Simulation summary

the learned potential PET-OMATPES, at its own relaxed structure and not DFT's predicts that K<sub>2</sub>NiAs<sub>2</sub> [Cmcm] has an equilibrium volume predicted by a machine-learned interatomic potential of 26.44 A^3/atom, an E<sub>f</sub> (MLIP energies, MLIP-relaxed geometries) of -0.570 eV/atom and a MLIP energy above competing phases (MLIP-relaxed structures) of -30 meV per atom. In experiments on it, the volume is 26.32 Å³/atom (diffraction).
the learned potential PET-MAD, at its own relaxed structure and not DFT's predicts that CuMoO4 [P-1] has an equilibrium volume predicted by a machine-learned interatomic potential of 16.09 A^3/atom, an E<sub>f</sub> (MLIP energies, MLIP-relaxed geometries) of -1.560 eV/atom and a MLIP energy above competing phases (MLIP-relaxed structures) of 51 meV per atom.
the learned potential PET-OMATPES, at its own relaxed structure and not DFT's predicts that Cs<sub>3</sub>UAs<sub>2</sub> [Ibam] has an equilibrium volume predicted by a machine-learned interatomic potential of 45.41 A^3/atom, an E<sub>f</sub> (MLIP energies, MLIP-relaxed geometries) of -0.646 eV/atom and a MLIP energy above competing phases (MLIP-relaxed structures) of 16 meV per atom.
the learned potential PET-OMATPES, at its own relaxed structure and not DFT's predicts that PuOF2 [P63/mmc] has an equilibrium volume predicted by a machine-learned interatomic potential of 11.81 A^3/atom, an E<sub>f</sub> (MLIP energies, MLIP-relaxed geometries) of -3.834 eV/atom and a MLIP energy above competing phases (MLIP-relaxed structures) of -58 meV per atom.
the learned potential PET-OMATPES, at its own relaxed structure and not DFT's predicts that Cs2Cr3SbTe2 [Amm2] has an equilibrium volume predicted by a machine-learned interatomic potential of 33.85 A^3/atom, an E<sub>f</sub> (MLIP energies, MLIP-relaxed geometries) of -0.515 eV/atom and a MLIP energy above competing phases (MLIP-relaxed structures) of 179 meV per atom.
the learned potential PET-OMATPES, at its own relaxed structure and not DFT's predicts that CoBe<sub>2</sub> [P6<sub>3</sub>/mmc] has an equilibrium volume predicted by a machine-learned interatomic potential of 8.26 A^3/atom, an E<sub>f</sub> (MLIP energies, MLIP-relaxed geometries) of -0.221 eV/atom and a MLIP energy above competing phases (MLIP-relaxed structures) of 25 meV per atom.
the learned potential PET-OMATPES, at its own relaxed structure and not DFT's predicts that La<sub>3</sub>Fe<sub>2</sub>Mo<sub>2</sub>O<sub>12</sub> [P1] has an equilibrium volume predicted by a machine-learned interatomic potential of 12.52 A^3/atom, an E<sub>f</sub> (MLIP energies, MLIP-relaxed geometries) of -2.675 eV/atom and a MLIP energy above competing phases (MLIP-relaxed structures) of 35 meV per atom.
the learned potential PET-OMATPES, at its own relaxed structure and not DFT's predicts that Ca<sub>7</sub>Fe<sub>2</sub>O<sub>10</sub> [R-3m] has an equilibrium volume predicted by a machine-learned interatomic potential of 13.39 A^3/atom, an E<sub>f</sub> (MLIP energies, MLIP-relaxed geometries) of -2.775 eV/atom and a MLIP energy above competing phases (MLIP-relaxed structures) of 23 meV per atom.
the learned potential PET-MAD, at its own relaxed structure and not DFT's predicts that Sr<sub>5</sub>Ac<sub>2</sub>O<sub>8</sub> [I4/mmm] has an equilibrium volume predicted by a machine-learned interatomic potential of 18.46 A^3/atom, an E<sub>f</sub> (MLIP energies, MLIP-relaxed geometries) of -3.011 eV/atom and a MLIP energy above competing phases (MLIP-relaxed structures) of 171 meV per atom.
the learned potential PET-MAD, at its own relaxed structure and not DFT's gives KTlGe2S6 [P1] an equilibrium volume predicted by a machine-learned interatomic potential of 26.01 A^3/atom, an E<sub>f</sub> (MLIP energies, MLIP-relaxed geometries) of -0.600 eV/atom and a MLIP energy above competing phases (MLIP-relaxed structures) of 36 meV per atom.
the learned potential PET-MAD, at its own relaxed structure and not DFT's gives AgTiO<sub>3</sub> [R-3c] an equilibrium volume predicted by a machine-learned interatomic potential of 11.09 A^3/atom, an E<sub>f</sub> (MLIP energies, MLIP-relaxed geometries) of -1.888 eV/atom and a MLIP energy above competing phases (MLIP-relaxed structures) of 177 meV per atom.
the learned potential PET-MAD, at its own relaxed structure and not DFT's predicts that BaPd<sub>4</sub>Be [Cmcm] has an equilibrium volume predicted by a machine-learned interatomic potential of 17.35 A^3/atom, an E<sub>f</sub> (MLIP energies, MLIP-relaxed geometries) of -0.451 eV/atom and a MLIP energy above competing phases (MLIP-relaxed structures) of 133 meV per atom.